Computed values

zinc-blende ZnTe(110) surface, d_slab = 10.6 Å by HSE06@PBE -> theoretical E_gap 2.46 eV; vs experiment: bulk ZnTe (cubic, F-43m): band gap = 2.26 eV (300 K)
AlBN₂(112̄0) surface in P3m1, d_slab = 8.6 Å by HSE06@PBE -> theoretical E_gap 3.89 eV
NiAs-type PtSn in P63/mmc, (11-20) surface, 6.2 Å film by DFT-PBEsol -> theoretical E_gap 0.00 eV; vs experiment: bulk PtSn (B8_1, P63/mmc): band gap = 0 eV (a metal, no gap)
calcium nitride fluoride (Ca₂NF) in R3̄m by HSE06@PBE -> theoretical E_gap 2.99 eV
lithium nitrate (LiNO₃) in R3̄c by AM05 -> theoretical E_gap 3.08 eV
Mg₂SnSiN₄(100) surface in I4̄, d_slab = 4.7 Å by hybrid DFT (HSE06) -> theoretical E_gap 1.65 eV
GaScAl₂B₂N₆ in Cm by rSCAN -> theoretical E_gap 2.51 eV
TiGeSi in F222, (110) surface, 8.5 Å film by DFT-PBE -> theoretical E_gap 0.00 eV
ZnS in R3m, (11-20) surface, 3.8 Å film by DFT-PBE -> theoretical E_gap 2.96 eV; vs experiment: bulk ZnS (β, F-43m): band gap = 3.66 eV
Ruddlesden-Popper barium orthostannate(001) surface, d_slab = 6.6 Å by HSE06@PBE -> theoretical E_gap 3.74 eV
Ga₂AsN(010) surface in Cm, d_slab = 16.0 Å by HSE06@PBE -> theoretical E_gap 1.79 eV
HfZrSe2S2, sheet by DFT-PBE -> theoretical E_gap 0.45 eV
4H-SnS2 in P63mc, sheet, 2 layers by HSE06@PBE -> theoretical E_gap 2.24 eV; vs experiment: bulk SnS2 (4-layer polytype, P63mc): band gap = 2.22 eV (optical absorption)
aluminum tantalate (AlTaO₄) in C2/m, (001) surface, d_slab = 12.3 Å by HSE06@PBE -> theoretical E_gap 5.82 eV
diaspore (HAlO₂), (010) surface, d_slab = 7.1 Å by HSE06@PBE -> theoretical E_gap 5.69 eV
Hf₂P₂S(101̄1) surface in P3̄m1, d_slab = 6.2 Å by HSE06@PBE -> theoretical E_gap 0.96 eV
ordered InSb₀.₂₅P₀.₇₅ in P4̄3m by DFT (LDA) -> theoretical E_gap 0.00 eV
indium monotelluride (InTe) in P6₃/mmc, isolated sheet, 3-layer by HSE06@PBE -> theoretical E_gap 1.11 eV; vs experiment: InTe (P63/mmc): band gap = 2.1 eV (film, 1 layer, scanning tunnelling spectroscopy)
SnPtSe4 in C2/m, sheet, 2 layers by PBE+D3(BJ) -> theoretical E_gap 0.55 eV
indium oxide (In₂O₃) in P3₁21, (0001) surface, d_slab = 9.8 Å by HSE06+D3(BJ) -> theoretical E_gap 1.78 eV; vs experiment: bulk In2O3 (cubic bixbyite, Ia-3): band gap = 2.9 eV
VS2 in P63/mmc by DFT-PBEsol -> theoretical E_gap 0.00 eV
quartz-type germanium dioxide by hybrid DFT (HSE06) -> theoretical E_gap 5.10 eV; vs experiment: band gap = 6.6 eV (hexagonal, quartz type)
Al₆AsP₃Sb₂ in C2 by PBE0 -> theoretical E_gap 2.27 eV
TaNbSb2O10 in P1 by DFT-PBE -> theoretical E_gap 2.09 eV